Computed values

| crystal | symmetry | system | method | remark | result | experimental value |
|---|---|---|---|---|---|---|
| TiHfCN | No. 160 | (11-20) face, d_slab = 7.9 Å | DFT (r2SCAN) | doubtful: it includes the strain energy of another functional's geometry | specific surface energy 3.29 J m-2 | - |
| MgAg2SiS4 | No. 82 | neutral Si on the S site, 32 atoms per supercell | DFT-PBEsol | - | total magnetic moment per cell 1.998 μ_B; maximum site-projected spin moment 0.342 μ_B | - |
| zirconium nitride | No. 194 | - | SCAN | - | N(E) within ~0.4 eV of EF 0.257 states/eV per atom | - |
| barium antimonate | No. 162 | - | MACE-MPA-0 (machine-learned potential) | - | atomic volume 16.4 Å³/atom | volume 15.59 Å³/atom (294 K, diffraction) |